DFT results

Cs4 Cu1 K1 O2 Se1 (space group P4/mmm, tetragonal) by DFT (PBEsol) (remark: doubtful) -> average high-frequency dielectric constant 3.661, directionally averaged long-wavelength refractive index 1.913
Ba3 O9 Sn2 Zr1 (space group P-3m1, trigonal) by DFT (PBEsol) -> elastic stiffness constant C33 277.1 GPa, elastic stiffness constant C44 99.09 GPa, Poisson's ratio (Voigt–Reuss–Hill average) 0.246, aggregate compressional wave velocity VP 6.412 km s⁻¹, polycrystalline transverse sound velocity 3.723 km s⁻¹, Debye temperature from elastic constants 508.0 K
N1 Sc2 (space group P6_3mc, hexagonal), +3.6% (11-20) biaxial strain, out-of-plane dimension fixed by r²SCAN+D3(BJ)-ATM -> DOS near EF (about ±0.2 eV) 0.772 states/eV per atom, strain energy 30.94 meV atom⁻¹, direction-averaged in-plane stress σip (positive for tension) 8.001 GPa
Li3 N1 (space group Pm-3m, cubic), uniaxially strained by +2% along [001], zero transverse strain by PET-MAD-S 1.6 (machine-learned potential) -> strain energy 1.970 meV atom⁻¹, stress along the uniaxial loading direction (positive for tension) 2.116 GPa
Au2 In2 Se1 Te3 (space group P1, triclinic) by DFT (PBEsol) -> calculated band gap 0.38 eV
Co2 La1 Lu1 Si2 (space group Imma, orthorhombic) by HSE06 hybrid DFT -> E_form -0.60 eV per atom
As2 Ru2 Sr1 (space group I4/mmm, tetragonal) by SevenNet-0 (machine-learned potential) -> E_form -0.68 eV per atom
Al2 As1 B2 P3 (space group P3m1, trigonal), strained +3% in shear between [0001] and [11-20] by r2SCAN meta-GGA -> average nearest-neighbor distance 2.124 Å, d_min(B–first shell) 1.985 Å, first-shell B bond distance (max.) 2.155 Å
Br1 F2 I1 O2 Pb4 (space group Cmm2, orthorhombic) by HSEsol -> calculated band gap 2.85 eV
Co2 Mn1 Sn1 (space group Fm-3m, cubic), strained +3.38% in shear between [110] and [001] by HSE12s -> DOS near EF (about ±0.2 eV) 0.264 states/eV per atom, spin polarization P close to the Fermi level -38.12 %, largest on-site spin moment 4.376 Bohr magnetons [measured: unstrained Co2 Mn1 Sn1 (L2_1, Fm-3m): ordered moment = 4 μB (for Mn)]
Ni2SiO4 (space group Fd-3m), +0.8% biaxial strain in the (110) plane by TASK -> net spin moment 0.57 μB per atom
Al2 In1 N2 P1 (space group Cm, monoclinic) by HSE06 hybrid DFT -> calculated band gap 0.00 eV
Pb3SnS4 (space group R-3m), -1.2% biaxial strain in the (0001) plane by DFT (PBEsol) -> calculated band gap 0.00 eV
Li1 Na1 S1 (space group P4_2/mmc, tetragonal) by r2SCAN meta-GGA (remark: doubtful) -> reciprocal of the direction-averaged inverse hole effective mass 0.980 m_0
Al5 Cu1 Ta2 (space group P4/mmm, tetragonal) by WC -> DOS near EF (about ±0.2 eV) 0.523 states/eV per atom
Al5 As2 P1 Sb2 (space group Imm2, orthorhombic) by DFT-LDA -> calculated direct band gap 0.917 eV
Au2 Ge1 Hg1 S2 Se2 (space group C2, monoclinic) by r²SCAN+rVV10 -> reciprocal of the direction-averaged inverse hole effective mass 0.706 m_0
Cs1 In1 Nb1 Te4 Tl1 (space group I222, orthorhombic) by mBEEF (remark: doubtful) -> reciprocal of the direction-averaged inverse hole effective mass 0.791 m_0
Al2GeO (space group I-42d) by r²SCAN+rVV10 -> E_form -1.03 eV per atom
Ca2CdI2Br4 (space group C2/m) by SevenNet-l3i5+D3(BJ) (machine-learned potential) -> E_form -1.77 eV per atom
Be2 Cu1 In1 S4 (space group I-42m, tetragonal) by r²SCAN+D4 -> lowest zone-center optical phonon frequency (negative if imaginary) 110.7 cm^-1, average high-frequency dielectric constant 6.129, directionally averaged long-wavelength refractive index 2.476, signed birefringence (nε − nω) 0.059
Al3 In1 P2 Sb2 (space group P-4m2, tetragonal) by LAK -> electron effective mass 0.23 m_0
CdZn5Se6 (space group R3m) by r2SCAN meta-GGA -> E_form -0.82 eV per atom
Ni3 Sn4 (space group C2/m, monoclinic) by r2SCAN meta-GGA -> d_min(Ni–first shell) 2.533 Å, first-shell Ni bond distance (max.) 2.747 Å
α-Mg3Sb2, [0001] axis strained uniaxially by +0.5% by r2SCAN meta-GGA -> volume 26.3 Å³ per atom [measured: unstrained Mg3Sb2 (P-3m1): volume = 26.18 Å³/atom (diffraction)]
MgZn3Se4 (space group R3m) by DFT (PBEsol) -> volume 23.3 Å³ per atom
Au1 Ir1 V1 W1 (space group Pmmm, orthorhombic) by DFT-LDA -> E_form -0.06 eV per atom
Hg3 Pt1 Sn8 (space group Pm-3m, cubic) by HSE06 hybrid DFT (remark: doubtful) -> DOS near EF (about ±0.4 eV) 0.502 states/eV per atom
RbGaO2 (space group I-42d) by GW (G0W0 from HSE06) -> calculated direct band gap 5.992 eV
InCdBiBr6 (space group P312) by HSE06 hybrid DFT -> highest Gamma-point phonon wavenumber of the calculated cell 153.0 cm^-1
Ca2 Cu1 Ga1 Rh1 (space group Imm2, orthorhombic), P = 1 GPa by DFT (PBEsol) -> DOS near EF (about ±0.2 eV) 0.510 states/eV per atom
A15 Ti3Pt, strained +3% in shear between [001] and [110] by HSE06 hybrid DFT -> calculated band gap 0.00 eV [measured: unstrained Ti3Pt (Pm-3n): band gap = 0 eV (a metal, no gap)]